With GGA-PBEsol, we obtain for monoclinic Ga4Al2PAs5 in Cm, No. 8 (+1.5% isotropic strain within the (100) plane) an electron effective mass of 0.06 m_e. Calculations on hexagonal AlB5As6 in P-62m, No. 189 with rVV10 yield an electron effective mass of 0.33 m_e. With revPBE+D3(BJ), we obtain for orthorhombic ordered Sn0.25Ge0.75O2 in Cmmm, No. 65 (uniaxial [010] strain of +2.4%, laterally clamped) an electron effective mass of 0.18 m_e. Calculations on tetragonal tin(IV) fluoride (SnF4) in I4/mmm, No. 139 (+0.8% isotropic strain within the (001) plane) with DFT-LDA yield an electron effective mass of 0.54 m_e. With GGA-PBE, we obtain for monoclinic Cd5ZnS6 in Cm, No. 8 an electron effective mass of 0.12 m_e. Calculations on NaLi3H4 in Pmmm (+0.75% biaxial strain in the (100) plane) with GGA-PBE yield an electron effective mass of 0.38 m_e. With DFT-LDA, we obtain for tetragonal ordered PbZr0.5Hf0.5O3 in P4mm, No. 99 an electron effective mass of 0.32 m_e. With optB86b-vdW, we obtain for Ge2Sc2Te5 in P-3m1 an electron effective mass of 0.53 m_e. Calculations on monoclinic BiAsN2F2 in C2/c, No. 15 with PBE+D3(BJ) (remark: doubtful: the k-points may have missed a band edge, or a crossing of bands) yield an electron effective mass of 0.80 m_e. With GGA-PBEsol, we obtain for YGaAl4N6 in Cm (+4.5% biaxial strain in the (100) plane, other dimensions held) an electron effective mass of 0.22 m_e. Calculations on a free-standing 2D crystal of Sn3Se4S2 (-2% in-plane uniaxial strain perpendicular to the shortest lattice vector) with r²SCAN yield an electron effective mass of 0.34 m_e. Calculations on hexagonal ordered Ge1.5Si1.5N4 in P-6, No. 174 (+3% [0001] uniaxial strain) with GGA-PBEsol yield an electron effective mass of 0.36 m_e. With DFT-LDA, we obtain for h-boron nitride in P6_3/mmc, No. 194 (+2% [0001] uniaxial strain) an electron effective mass of 0.54 m_e. Calculations on GeSn2ZnO4 in Imm2 (at 3 GPa) with rev-vdW-DF2 yield an electron effective mass of 0.36 m_e. With GFN1-xTB (tight binding), we obtain for willemite-II Si3N4 in I-43d (+2.4% uniaxial strain along [111], other dimensions held) an electron effective mass of 0.79 m_e. As measured, Si3N4 (amorphous) has an electron mass of 0.5 m_e (film, approximate value). With GGA-PBEsol, we obtain for rhombohedral YLu2ScO6 in R3, No. 146 (+1% biaxial (11-20) strain at constant perpendicular cell length) an electron effective mass of 0.50 m_e. Calculations on monoclinic CuInCl4 in C2/m, No. 12 with PBE+D3(BJ) yield an electron effective mass of 0.55 m_e. With r²SCAN+D3(BJ), we obtain for cubic tin nitride (Sn3N4) in I-43d, No. 220 an electron effective mass of 0.10 m_e. Calculations on monoclinic HfPtS4 in P2/m, No. 10 (-1.6% [001] uniaxial strain) with DFT-LDA yield an electron effective mass of 0.43 m_e. Calculations on monoclinic SbB2N3 in Cm, No. 8 with GGA-PBE yield an electron effective mass of 0.65 m_e. With GGA-PBEsol, we obtain for tetragonal strontium titanate (SrTiO3) in P4mm, No. 99 (+1.6% biaxial (001) strain at constant perpendicular cell length) an electron effective mass of 0.57 m_e. When SrTiO3 (Pm-3m) is measured, the electron mass is 1.8 mₑ (roughly, a density-of-states mass, at light doping, below 9 K, from the electronic specific heat, on Nb-doped single crystals). Calculations on trigonal In9Ga3Se6TeS5 in P31m, No. 157 (-2% isotropic strain within the (0001) plane) with PBE+D3(BJ) yield an electron effective mass of 0.13 m_e. Calculations on tetragonal BaSc2ZrO6 in P4/mmm, No. 123 (cell parameters taken from BaAl2ZrO6) with rSCAN yield an electron effective mass of 0.61 m_e. Calculations on a free-standing 2D crystal of CdPbO2 (biaxial strain ε∥ = +1%) with rev-vdW-DF2 yield an electron effective mass of 0.71 m_e. Calculations on rhombohedral LiVF3 in R-3, No. 148 (+0.5% isotropic strain within the (0001) plane) with GGA-PBEsol (remark: doubtful) yield an electron effective mass of 4.53 m_e. With GGA-PBE, we obtain for monoclinic ordered Cd0.5Zn0.5Se0.5Te0.5 in Pm, No. 6 (-2% isotropic strain within the (001) plane) an electron effective mass of 0.07 m_e. Calculations on trigonal ordered WS0.5Se1.5 in P3m1, No. 156 (-1.5% [1-100] uniaxial strain) with GFN1-xTB (tight binding) (remark: doubtful) yield an electron effective mass of 0.58 m_e. With RPBE, we obtain for trigonal silicon carbide (SiC) in P3m1, No. 156 an electron effective mass of 0.35 m_e. Experiment gives SiC (alpha, wurtzite, P63mc) an electron mass of 0.6 m_e (300 K). With RPBE, we obtain for rhombohedral ordered AlP0.5As0.5 in R3m, No. 160 an electron effective mass of 0.33 m_e. Calculations on orthorhombic Sn5ZnO6 in Pmm2, No. 25 (-2% [010] uniaxial strain) with GLLB-SC yield an electron effective mass of 0.43 m_e. Calculations on Ba3HfTi2O9 in Pmm2 (+0.8% biaxial strain in the (001) plane) with GGA-PBE yield an electron effective mass of 0.83 m_e. Calculations on trigonal YScInN3 in P3m1, No. 156 with GGA-PBE yield an electron effective mass of 0.48 m_e.